DFT results

According to vdW-DF2, skutterudite LaRu4Sb12 has an a-axis lattice constant of 9.733 Å. Measurements on it find a = 9.27 Å (filled skutterudite).
At the vdW-DF-cx level, vysotskite (PdS) shows an a-axis lattice constant of 6.428 Å and a c of 6.607 Å. When it is measured, a = 6.429, c = 6.611 Å (tetragonal, single crystal, X-ray diffraction).
At the PBE+D3 level, B2 ScAl shows an a-axis lattice constant of 3.331 Å. In experiments on it, a = 3.45 Å (CsCl type, 298 K).
According to revTPSS, Ta5Ge3 (I4/mcm) has an a-axis lattice constant of 6.593 Å and a c of 11.954 Å. As measured, it has a = 6.599, c = 12.01 Å (α).
According to LAK, Al1 Ge1 Nd1 (#109) has an a-axis lattice constant of 4.313 Å and a c of 14.765 Å. In the lab, it shows a = 4.224, c = 14.624 Å (tetragonal LaPtSi type, 4.8 K, single crystal neutron diffraction).
At the rev-vdW-DF2 level, Ba3 Cl1 In1 S4 (#140) shows an a-axis lattice constant of 8.324 Å and a c of 14.436 Å. When it is measured, a = 8.361, c = 14.381 Å (296 K, diffraction).
At the optB88-vdW level, cubic Rb2TeI6 shows an a-axis lattice constant of 11.630 Å.
At the RPBE level, Au2 Er1 (#139) shows an a-axis lattice constant of 3.758 Å and a c of 9.095 Å. Experimentally, it has a = 3.665, c = 8.932 Å (CaC2 type).
According to LAK, orthopyroxene MnGeO3 has an a-axis lattice constant of 5.532 Å, a length of lattice vector b of 19.416 Å and a c of 9.360 Å. Measurements on it find a = 5.437, b = 19.245, c = 9.228 Å (diffraction, on the paper's own axes).
According to rVV10, Li2WO4-I has an a-axis lattice constant of 14.401 Å and a c of 9.611 Å. Experimentally, it has a = 14.361, c = 9.602 Å (diffraction).
At the optB88-vdW level, CrF3 (R-3c) shows an a-axis lattice constant of 4.911 Å and a c of 13.345 Å. In experiments on CrF3 (R-3c), a = 4.986, c = 13.214 Å (time-of-flight neutron powder diffraction).
At the revPBE level, Fe2 Lu1 O4 (#166) shows an a-axis lattice constant of 3.454 Å and a c of 25.539 Å. Experiment gives Fe2 Lu1 O4 (R-3m) a = 3.433 Å ((1,1)-type).